DFT (PBEsol) run on KTaO3 (space group Pm-3m) finished: volume per atom = 12.7 Å^3/atom; vs experiment: volume = 12.69 Å³/atom (298 K, diffraction)
HSE06 hybrid DFT run on PtNi3Al4 (space group Cmmm) finished: volume per atom = 12.4 Å^3/atom
PET-OMAD-S (machine-learned potential) run on V₂CuAl (space group I4/mmm) finished: volume per atom = 12.8 Å^3/atom
DFT-LDA run on AgCNS (space group Pnnm), +1.5% biaxial strain in the (001) plane finished: volume per atom = 18.4 Å^3/atom; vs experiment: unstrained AgCNS (Pnnm): volume = 20.16 Å³/atom (diffraction)
r2SCAN meta-GGA run on NbWRu6Si4 (space group I4/mmm), at 6 GPa finished: volume per atom = 13.0 Å^3/atom
r2SCAN meta-GGA run on BeZn₂HgTe₄ (space group P4̄2m) finished: volume per atom = 28.6 Å^3/atom
PET-OMat-S (machine-learned potential) run on HfSnS₂ (space group R3̄m) finished: volume per atom = 23.9 Å^3/atom
r2SCAN meta-GGA run on Ca2Zn2SiAs (space group P-6m2) finished: volume per atom = 21.4 Å^3/atom
DFT-LDA run on ordered Cd₀.₅Zn₀.₅S₀.₇₅Te₀.₂₅ (space group P3m1) finished: volume per atom = 23.0 Å^3/atom
MACE-MPA-0 (machine-learned potential) run on TiRuAgPt (space group Pmmm) finished: volume per atom = 15.4 Å^3/atom
PET-MAD-S 1.6 (machine-learned potential) run on alpha-NaS (space group P-62m) finished: volume per atom = 22.3 Å^3/atom; vs experiment: NaS (R-3m): volume = 26.23 Å³/atom (diffraction)
PET-OMat-S (machine-learned potential) run on Ta₂Pd (space group Fmmm) finished: volume per atom = 17.1 Å^3/atom
optB88-vdW run on LaIn₂ (space group Fd3̄m) finished: volume per atom = 27.9 Å^3/atom
DFT (PBEsol) run on Hf₂IrPd (space group I4/mmm) finished: volume per atom = 17.4 Å^3/atom
DFT (PBEsol) run on VFe₂Ni (space group R3̄m) finished: volume per atom = 11.1 Å^3/atom
SCAN+rVV10 run on RuIr₂ (space group P3̄m1) finished: volume per atom = 13.5 Å^3/atom